Computed values

Q: What does DFT-r2SCAN give for double perovskite Ca2AlNbO6?
A: The formation energy is -3.29 eV per atom.

Q: What does vdW-DF3-opt2 give for C15 NbCr2 (Fd-3m)?
A: The formation energy is -0.03 eV per atom.
Measurements on NbCr2 (Fd-3m) find a formation enthalpy of -8.701 kJ/mol, or -0.03006 eV/atom (drop solution calorimetry).

Q: What does BLYP give for Ti4Ni2O (Fd-3m)?
A: The formation energy is -1.09 eV per atom.

Task: estimate the AM05 result for Ni3Ti-type TiPd3.
Answer: formation energy -0.68 eV per atom
Measurements on TiPd3 (P63/mmc) find a formation enthalpy of -260 kJ/mol.

Task: estimate the vdW-DF2 result for cryolite (Na3AlF6).
Answer: formation energy -3.44 eV per atom
Experiment gives Na3AlF6 (P21/c) a formation enthalpy of -792.76 kcal/mol, or -3.4377 eV/atom (cryolite, powder, 298.15 K, HCl solution calorimetry).

Task: estimate the rev-vdW-DF2 result for orthorhombic Cs3Cu2I5 (cesium copper iodide) (Pnma).
Answer: formation energy -1.03 eV per atom

Q: What does DFT-PBEsol give for monoclinic WCl4 (tungsten chloride) (C2/m)?
A: The formation energy is -0.94 eV per atom.
When it is measured, the formation enthalpy is -443.08 kJ/mol, or -0.91845 eV/atom (298 K).

Q: What does SCAN give for monoclinic Ca5(BO3)3F (Cm)?
A: The formation energy is -3.26 eV per atom.

Q: What does DFT-PBE give for tetragonal RbSn2Br5 (rubidium tin bromide) (I4/mcm)?
A: The formation energy is -1.05 eV per atom.

Q: What does HSE06+D3 give for beta-Ag2Te (P2_1/c)?
A: The formation energy is -0.13 eV per atom.
Measurements on Ag2Te (P21/c) find a formation enthalpy of -37.2 kJ/mol (298 K).

Q: What does vdW-DF-cx give for orthorhombic K2O2 (potassium oxide) (Cmce)?
A: The formation energy is -1.17 eV per atom.
As measured, K2O2 (Cmce) has a formation enthalpy of -494.1 kJ/mol (298.15 K).

Task: estimate the DFT-PBE result for 1T-PtS2 (remark: it relaxed far from the starting structure).
Answer: formation energy -0.37 eV per atom
When it is measured, the formation enthalpy is -26.64 kcal/mol (298 K).

Task: estimate the DFT-PBEsol result for monoclinic SbTeI (C2/m).
Answer: formation energy -0.21 eV per atom
In the lab, SbTeI (C2/m) shows a formation enthalpy of -55.9 kJ/mol, or -0.193 eV per atom (at 298 K, by electromotive force measurements).

Task: estimate the PBE+U result for 1T-CrTe2.
Answer: formation energy -0.24 eV per atom

Task: estimate the optB88-vdW result for trigonal MgBr2 (magnesium bromide) (P-3m1).
Answer: formation energy -1.59 eV per atom
When it is measured, the formation enthalpy is -524.2 kJ/mol (powder, 298 K, solution calorimetry).

Q: What does DFT-r2SCAN give for wurtzite BeO?
A: The formation energy is -2.97 eV per atom.
When BeO (P63mc) is measured, the formation enthalpy is -143.1 kcal/mol (298 K).

Q: What does LAK give for claudetite (As2O3) (P21/c)?
A: The formation energy is -1.31 eV per atom.
When As2O3 (P21/c) is measured, the formation enthalpy is -312.8 kcal/mol for As4O6 (monoclinic, 298 K).

Task: estimate the DFT (LDA) result for Ru2TiSi (Fm-3m).
Answer: formation energy -0.92 eV per atom

Task: estimate the BLYP result for orthorhombic Ba3ThSe7 (barium thorium selenide) (Imm2).
Answer: formation energy -1.71 eV per atom

Task: estimate the BEEF-vdW result for tetragonal Ni3P.
Answer: formation energy -0.41 eV per atom
Experiment gives Ni3P (I-4) a formation enthalpy of -50.2 kcal/mol (298 K).

Task: estimate the DFT-PBE result for rhombohedral PtTe (platinum telluride) (R-3m).
Answer: formation energy -0.34 eV per atom

Task: estimate the revPBE+D3 result for orthorhombic LaScO3 (Pnma).
Answer: formation energy -3.54 eV per atom

Q: What does DFT-r2SCAN give for antifluorite Na2Te?
A: The formation energy is -1.13 eV per atom.
Measurements on it find a formation enthalpy of -351.3 kJ/mol (298 K).

Q: What does r2SCAN0 give for C40 CrSi2 (P6222)?
A: The formation energy is 0.07 eV per atom.
In the lab, it shows a formation enthalpy of -100.5 kJ/mol (hexagonal, 298 K).